DFT results

Compound; Symmetry; Case; Functional; Remark; Result; measured
MnCo2NiAl4; Cmmm; -; DFT-PBEsol; -; total magnetic moment per atom 0.09 μB/atom; -
tetragonal Zn3SeTe2; I-4m2, no. 119; under uniaxial strain of +2.4% in the [001] direction, other dimensions fixed; mBJ; -; m_e* 0.18 m_0; -
orthorhombic Sn2GeSiO8; Cmm2, no. 35; biaxially strained by -3.6% in the (010) plane; SevenNet-0 (machine-learned potential); -; atomic volume 10.0 Å^3/atom; -
orthorhombic HfNb2VO8; Cmmm, no. 65; -0.8% [001] uniaxial strain; DFT (r2SCAN); -; total magnetic moment per atom 0.25 μB/atom; -
monoclinic ScYO3; Cm, no. 8; -; DFT-PBEsol; -; formation energy from the elements -3.51 eV per atom; -
monoclinic ordered WSe1.25S0.75; Cm, no. 8; (100) plane strained biaxially by -3.6%, remaining dimensions unchanged; HSE06+D3(BJ); -; calculated E_g 1.34 eV; -
orthorhombic CuNiMnO4; Cmcm, no. 63; -; DFT (r2SCAN); -; largest atomic spin magnetic moment 2.730 μ_B; -
rhombohedral TaNb2VN4; R3m, no. 160; -; PET-OMat-S (machine-learned potential); without LO-TO splitting; top zone-centre optical mode 577 cm^-1; -
triclinic Na2LiNi3O6; P-1, no. 2; biaxially strained by -3% in the (010) plane; DFT-PBEsol; -; total magnetic moment per atom 0.25 μB/atom; -
Co2P; Pnma; -0.75% uniaxial strain along [001]; DFT-PBEsol; -; "unit-cell parameter a 5.433 Å; b lattice parameter 3.476 Å; c-axis length 6.483 Å; density 8.075 g/cm^3; mean nearest-neighbor separation 2.154 Å; minimum distance from P to its nearest neighbors 2.118 Å"; "Co2P (Pnma): a = 5.646, b = 3.513, c = 6.608 Å (diffraction, on the paper's own axes); unstrained Co2P (Pnma): density = 7.55 g/cm³ (X-ray)"
trigonal CoPt2Ni; P3m1, no. 156; biaxially strained by -3% in the (0001) plane; WC; -; total magnetic moment per atom 0.77 μB/atom; -
Sn2Si3CGe4; R3m; +1.5% biaxial strain in the (0001) plane; GFN1-xTB (tight binding); -; "total energy per atom referenced to zero strain 4.561 meV per atom; mean in-plane stress (negative in compression) 2.056 GPa"; -
trigonal Nb4RuAlC2; P-3m1, no. 164; -; DFT (LDA); -; atomic volume 13.7 Å^3/atom; -
Sb2Te3; -; nanosheet, biaxial strain ε_∥ = +1%; PBE+D3(BJ); -; "total energy per atom referenced to zero strain 1.244 meV per atom; average in-plane stress (tensile positive) 0.774 N/m"; -
Eu2CrMnSb4; Imm2; -; DFT (r2SCAN); doubtful; "electronic DOS in a window of about ±0.2 eV centered on the Fermi energy 0.767 states/eV per atom; DOS spin polarization near E_F 0.49 %"; -
trigonal Ga2AlP3; P3m1, no. 156; biaxially strained by -1% in the (11-20) plane; DFT (LDA); -; calculated minimum direct band gap 1.717 eV; -